Calculated properties

1. chalcopyrite CuGaTe2: optB88-vdW directional harmonic mean hole mass ⟨1/m_h*⟩⁻¹ 0.112 m0; vs measured: CuGaTe2 (I-42d): hole mass 0.65 m_e (powder, doped, 300 K, density-of-states mass from measured Seebeck and Hall data)
2. CaIn2SiO6 in No. 9: r2SCAN (remark: doubtful) directional harmonic mean hole mass ⟨1/m_h*⟩⁻¹ 2.457 m0
3. MgIn2HfO6 in No. 148, -0.5% uniaxial strain parallel to [1-100]: PBEsol (remark: doubtful) directional harmonic mean hole mass ⟨1/m_h*⟩⁻¹ 1.627 m0
4. Mg2RuH6 in No. 225, P = 6 GPa: HSE06 (remark: doubtful: two programs disagree under PBEsol) directional harmonic mean hole mass ⟨1/m_h*⟩⁻¹ 0.886 m0
5. YBrClI in P-1, +1% uniaxial strain along [010]: r2SCAN+D3(BJ) directional harmonic mean hole mass ⟨1/m_h*⟩⁻¹ 3.564 m0, elastic strain energy 0.484 meV atom⁻¹, uniaxial stress (tension positive) 0.509 GPa
6. GeSc2S4 in No. 12, fixed GeIn2S4 cell: PBEsol directional harmonic mean hole mass ⟨1/m_h*⟩⁻¹ 0.737 m0
7. C14H8N2 in No. 4, P = 1.5 GPa: TASK (remark: doubtful: this method may have relaxed the cell to another structure than the given one) directional harmonic mean hole mass ⟨1/m_h*⟩⁻¹ 2.151 m0
8. SnBr2 in No. 62, [001] axis strained by +3%, remaining dimensions unchanged: LDA directional harmonic mean hole mass ⟨1/m_h*⟩⁻¹ 0.890 m0, elastic strain energy 1.779 meV atom⁻¹, uniaxial stress (tension positive) 0.611 GPa
9. RbAg2AuS2 in No. 12, C2/m atomic arrangement with 33% mixed pairs: PBEsol directional harmonic mean hole mass ⟨1/m_h*⟩⁻¹ 0.486 m0, relative energy vs. the C2/m ordering with 67% heteroatomic pairs 6.719 meV atom⁻¹
10. BiSF in P3m1: LDA directional harmonic mean hole mass ⟨1/m_h*⟩⁻¹ 0.797 m0
11. C10H6B2F4N4 in C2/m, at 6 GPa: r2SCAN+D3(BJ) (remark: doubtful) directional harmonic mean hole mass ⟨1/m_h*⟩⁻¹ 4.321 m0
12. C4S6 in No. 14, P = 6 GPa: r2SCAN+D4 directional harmonic mean hole mass ⟨1/m_h*⟩⁻¹ 0.796 m0
13. Y3Lu3Ta2O14 in No. 5, +3.6% shear deformation between [010] and [001]: PBEsol directional harmonic mean hole mass ⟨1/m_h*⟩⁻¹ 1.801 m0, elastic strain energy 5.043 meV atom⁻¹, shearing stress (τ) 3.476 GPa
14. 3R-MoSe2 in R3m, +2% uniaxial strain along [0001], other dimensions held: LDA directional harmonic mean hole mass ⟨1/m_h*⟩⁻¹ 1.087 m0; vs measured: MoSe2 (P63/mmc): hole mass 0.6 m_e (monolayer, 80 K, micro-ARPES)
15. ZrHgS2 in No. 166: r2SCAN directional harmonic mean hole mass ⟨1/m_h*⟩⁻¹ 0.942 m0
16. C16H11ClO in No. 1: LDA directional harmonic mean hole mass ⟨1/m_h*⟩⁻¹ 2.732 m0
17. LaNa3Se3 in No. 148: rMGGAC directional harmonic mean hole mass ⟨1/m_h*⟩⁻¹ 1.068 m0
18. C10H24Cu2N4O8 in No. 2, P = 2 GPa: rVV10 (remark: not the ground state; doubtful: two programs disagree under rVV10) directional harmonic mean hole mass ⟨1/m_h*⟩⁻¹ 3.320 m0, maximum spin magnetic moment on a single atom 0.000 Bohr magnetons
19. AlHfTaO6 in No. 102, fixed AlGeTaO6 cell: mBJ directional harmonic mean hole mass ⟨1/m_h*⟩⁻¹ 1.998 m0
20. C6H6N2O2Te in P-1: r2SCAN+D4+SOC directional harmonic mean hole mass ⟨1/m_h*⟩⁻¹ 2.245 m0
21. La2Hf2O5Se2 in No. 139: PBEsol directional harmonic mean hole mass ⟨1/m_h*⟩⁻¹ 0.529 m0
22. CaPdO3 in P63mc: MGGAC directional harmonic mean hole mass ⟨1/m_h*⟩⁻¹ 2.094 m0
23. W3Se2Te4 in No. 156: r2SCAN+rVV10 directional harmonic mean hole mass ⟨1/m_h*⟩⁻¹ 0.632 m0
24. BaBe2ZnB2O6F2 in No. 147, P = 8 GPa: PBEsol (remark: doubtful) directional harmonic mean hole mass ⟨1/m_h*⟩⁻¹ 2.192 m0
25. Cu2HgSiS4 in No. 121, P = 6 GPa: OFR2 directional harmonic mean hole mass ⟨1/m_h*⟩⁻¹ 0.419 m0
26. NaBiSTe in R3m: PBEsol (remark: doubtful) directional harmonic mean hole mass ⟨1/m_h*⟩⁻¹ 0.624 m0
27. Mg5TeSe4 in Immm, +2% biaxial strain in the (100) plane: mTASK directional harmonic mean hole mass ⟨1/m_h*⟩⁻¹ 0.452 m0
28. Lu2SSe2 in No. 71, [001] axis strained by +2%, remaining dimensions unchanged: PBEsol directional harmonic mean hole mass ⟨1/m_h*⟩⁻¹ 0.330 m0, elastic strain energy 1.660 meV atom⁻¹, uniaxial stress (tension positive) 1.166 GPa
29. NaCuCdS2 in No. 156, P = 6 GPa: LDA (remark: doubtful: the gap is so narrow that the bands may be inverted) directional harmonic mean hole mass ⟨1/m_h*⟩⁻¹ 0.232 m0
30. In2CN2O2 in No. 194: MS2 (remark: doubtful) directional harmonic mean hole mass ⟨1/m_h*⟩⁻¹ 1.340 m0
31. C2N2S2Se in Pnma, at 1.5 GPa: r2SCAN+D3(BJ) directional harmonic mean hole mass ⟨1/m_h*⟩⁻¹ 1.846 m0
32. CFN in No. 59: HLE17 (remark: doubtful) directional harmonic mean hole mass ⟨1/m_h*⟩⁻¹ 3.397 m0